First-principles data

Compound, Symmetry, Case, Functional, Remark, Result, experimental value
MgAl2S4, I-4, -, TPSS, -, average volume per atom 22.4 Å³ per atom, MgAl2S4 (Pnma): volume 19.10 Å³/atom (diffraction)
Ca2Al2Ga2SnGe, Cmmm, 1 + 1 superlattice, hybrid DFT (HSE06), doubtful: it includes the strain energy of another functional's geometry, E_f -0.21 eV per atom, -
Bi₂NbTaTi₂, P4mm, periodic 1/1 multilayer, MS-PBEl, doubtful: it includes the strain energy of another functional's geometry, E_f -0.01 eV per atom, -
Ta4FeP, P4/mcc, -, DFT (LDA), -, N(E) within ~0.4 eV of EF 0.851 states/eV per atom, -
PdTe2, P-3m1, -, mBEEF, -, N(E) within ~0.4 eV of EF 0.478 states/eV per atom, -
LiIrNiGa, F-43m, -, DFT (r2SCAN), -, N(E) within ~0.4 eV of EF 0.333 states/eV per atom, -
CoPdMnNi, R3m, 1 + 1 superlattice, DFT (PBEsol), doubtful, E_f 0.13 eV per atom, -
Ru₂ZrSi₂, I4/mmm, -, PET-OMAD-S (machine-learned potential), -, E_f -0.82 eV per atom, -